First-principles data

1. cubic AlZnAgSc (space group F-43m): HSE06 average DOS within approximately ±0.2 eV of the Fermi level 0.257 states/eV per atom, mean carrier speed at the Fermi energy 9.467 10⁵ m/s, polycrystalline shear modulus in the Voigt-Reuss-Hill approximation 37.65 GPa, polycrystalline Young's modulus (Hill) 99.46 GPa, elastic constant C$_{11}$ 117.0 GPa, elastic constant C$_{12}$ 80.35 GPa
2. orthorhombic Ru$_{2}$Ni$_{2}$CaBaGe$_{4}$ (space group C222): BEEF-vdW average DOS within approximately ±0.2 eV of the Fermi level 0.441 states/eV per atom
3. hexagonal GaCuMn (space group P6$_{3}$/mmc), +1.6% equibiaxial strain in (11-20): PBEsol average DOS within approximately ±0.2 eV of the Fermi level 0.595 states/eV per atom, spin polarization near the Fermi level -33.85 %, highest spin moment of any atom 2.979 Bohr magnetons, strain-induced change in total energy 5.184 meV atom⁻¹, mean in-plane stress (negative in compression) 3.868 GPa
4. NbPd (space group P4/mmm): mBEEF average DOS within approximately ±0.2 eV of the Fermi level 0.728 states/eV per atom, mean carrier speed at the Fermi energy 5.579 10⁵ m/s
5. rhombohedral IrTi$_{3}$Ta$_{2}$ (space group R-3m): HSE06 average DOS within approximately ±0.2 eV of the Fermi level 0.552 states/eV per atom, polycrystalline shear modulus in the Voigt-Reuss-Hill approximation 105.3 GPa, polycrystalline Young's modulus (Hill) 267.6 GPa, elastic constant C$_{11}$ 295.9 GPa, elastic constant C$_{12}$ 92.93 GPa, elastic constant C$_{13}$ 158.5 GPa
6. tetragonal SnVZr (space group I4/mmm): optB86b-vdW average DOS within approximately ±0.2 eV of the Fermi level 0.652 states/eV per atom
7. rhombohedral AlHf$_{2}$N (space group R-3m): PBEsol average DOS within approximately ±0.2 eV of the Fermi level 0.333 states/eV per atom, mean carrier speed at the Fermi energy 5.171 10⁵ m/s, polycrystalline shear modulus in the Voigt-Reuss-Hill approximation 94.60 GPa, polycrystalline Young's modulus (Hill) 236.5 GPa, elastic constant C$_{11}$ 312.0 GPa, elastic constant C$_{12}$ 68.20 GPa
8. tetragonal Mn$_{2}$LuSi$_{2}$ (space group I4/mmm): PBEsol average DOS within approximately ±0.2 eV of the Fermi level 0.506 states/eV per atom, spin polarization near the Fermi level 1.49 %, highest spin moment of any atom 1.663 Bohr magnetons
9. AgCuAl6 (space group Fm-3m): TM (remark: doubtful) average DOS within approximately ±0.2 eV of the Fermi level 0.417 states/eV per atom
10. In4BiSb3 (space group I4mm), at 2 GPa: r²SCAN-L average DOS within approximately ±0.2 eV of the Fermi level 0.283 states/eV per atom
11. WPd3 (space group I4/mmm), +2% uniaxial strain along [110]: HSE06 average DOS within approximately ±0.2 eV of the Fermi level 0.500 states/eV per atom, mean carrier speed at the Fermi energy 5.185 10⁵ m/s, strain-induced change in total energy 4.746 meV atom⁻¹, axial stress under uniaxial loading (tensile positive) 5.129 GPa
12. trigonal RuV$_{2}$NbN$_{4}$ (space group P3m1): HSE12s average DOS within approximately ±0.2 eV of the Fermi level 0.519 states/eV per atom
13. TaGa (space group Cmcm): r2SCAN average DOS within approximately ±0.2 eV of the Fermi level 0.209 states/eV per atom, mean carrier speed at the Fermi energy 5.359 10⁵ m/s
14. delafossite CoPtO$_{2}$, +2.4% equibiaxial strain in (0001): r2SCAN (remark: doubtful: the average over energy may be far from the value at the Fermi level itself, and can even change the other way) average DOS within approximately ±0.2 eV of the Fermi level 0.097 states/eV per atom
15. tetragonal Zn$_{2}$PdNiAs$_{2}$ (space group P-4m2), +0.75% strain applied along the [100] axis: PBEsol average DOS within approximately ±0.2 eV of the Fermi level 0.341 states/eV per atom, strain-induced change in total energy 0.050 meV atom⁻¹, axial stress under uniaxial loading (tensile positive) 0.305 GPa
16. α-WB: r2SCAN average DOS within approximately ±0.2 eV of the Fermi level 0.279 states/eV per atom
17. orthorhombic In$_{2}$Ag$_{3}$La (space group Cmmm): optB88-vdW average DOS within approximately ±0.2 eV of the Fermi level 0.474 states/eV per atom
18. ScPtAg (space group I4mm): r2SCAN average DOS within approximately ±0.2 eV of the Fermi level 0.483 states/eV per atom, mean carrier speed at the Fermi energy 4.828 10⁵ m/s, orientationally averaged unscreened plasma frequency 4.471 eV, free-carrier plasma energy in the ab plane 4.211 eV, bare c-axis plasma frequency ω$_{p}$,c 4.949 eV, orientation-averaged ρλ product 13.55 10⁻¹⁶ Ω m²
19. rock-salt HfN (space group Fm-3m), +1% equibiaxial strain in (111): r²SCAN+D3(BJ)-ATM+SOC average DOS within approximately ±0.2 eV of the Fermi level 0.290 states/eV per atom, mean carrier speed at the Fermi energy 11.01 10⁵ m/s, orientationally averaged unscreened plasma frequency 9.116 eV, free-carrier plasma energy in the ab plane 9.115 eV, bare c-axis plasma frequency ω$_{p}$,c 9.118 eV, orientation-averaged ρλ product 6.899 10⁻¹⁶ Ω m²; vs expt.: HfN (Fm-3m): plasma energy 8.09 eV (film, 295 K, Drude-Lorentz fit to published optical spectra), plasma energy 7.3 eV (film, 295 K, Drude-Lorentz fit to published optical spectra)
20. trigonal Sc$_{3}$GeTe$_{2}$ (space group P-3m1): PBEsol average DOS within approximately ±0.2 eV of the Fermi level 0.411 states/eV per atom, polycrystalline shear modulus in the Voigt-Reuss-Hill approximation 41.69 GPa, polycrystalline Young's modulus (Hill) 104.6 GPa, elastic constant C$_{11}$ 126.8 GPa, elastic constant C$_{12}$ 37.81 GPa, elastic constant C$_{13}$ 51.38 GPa
21. trigonal Ga$_{2}$Ag$_{2}$S$_{3}$Te (space group P3m1): HSE06+D3(BJ) average DOS within approximately ±0.2 eV of the Fermi level 0.142 states/eV per atom
22. ZnPSe (space group Pmn21), on the lattice of CoPSe: revTPSS average DOS within approximately ±0.2 eV of the Fermi level 0.318 states/eV per atom
23. BaAg2PtSi (space group I4mm): HSE06 average DOS within approximately ±0.2 eV of the Fermi level 0.401 states/eV per atom
24. cubic InCu$_{2}$Ca (space group Fm-3m): r2SCAN average DOS within approximately ±0.2 eV of the Fermi level 0.441 states/eV per atom, mean carrier speed at the Fermi energy 7.651 10⁵ m/s